Simulation summary

crystal	space group	theory	result	measured
CuBr	P63/mmc	r2SCAN+D4	mean atomic volume 22 Å³/atom	CuBr (F-43m): volume 23.09 Å³/atom (diffraction)
SrLi2	Fd-3m	r²SCAN	formation energy from the elements 0.0 eV/atom	-
NaAg2BiF6	P21/c	r²SCAN	total magnetic moment per atom 0.0 μ_B/atom	-
FrAuO2	Cmcm	r2SCANh	mean atomic volume 26 Å³/atom	-